Sc2Ge2Se5 (P-3m1) by PBE+D2 (remark: doubtful: it includes the strain energy of another functional's geometry) -> ΔE_f -1.0 eV per atom
TaHfSe4 (P2/m) by DFT-PBE (remark: doubtful: it includes the strain energy of another functional's geometry) -> ΔE_f -1.0 eV per atom
Al4CoY (Cmcm) by DFT-PBE -> ΔE_f -0.5 eV per atom
Ta6BSi2 (P-62m) by DFT-r2SCAN -> ΔE_f -0.5 eV per atom
rutile niobium(IV) oxide (P42/mnm) by DFT-r2SCAN -> ΔE_f -2.7 eV per atom; vs expt.: formation enthalpy -797 kJ/mol (rutile type)
NbTaO5 (P2/m) by DFT-PBEsol -> ΔE_f -2.8 eV per atom
GaNbO4 (I-4m2) by DFT-PBEsol -> ΔE_f -2.3 eV per atom
YScB2N4 (Cm) by DFT-r2SCAN -> ΔE_f -1.1 eV per atom
Cu2PdCo3 (P3m1) by revPBE -> ΔE_f 0.1 eV per atom
LiTaO3 (lithium metatantalate) (Cmcm) by WC -> ΔE_f -2.6 eV per atom; vs expt.: LiTaO3 (rhombohedral, R3c): formation enthalpy -1416 kJ/mol, or -2.935 eV/atom (powder, 298 K, oxide melt solution calorimetry with thermochemical cycle)
B2NP (Cm) by PBE+D3(BJ) -> ΔE_f -0.4 eV per atom
AlCoIr2 (P3m1) by DFT-PBE (remark: doubtful: it includes the strain energy of another functional's geometry) -> ΔE_f -0.1 eV per atom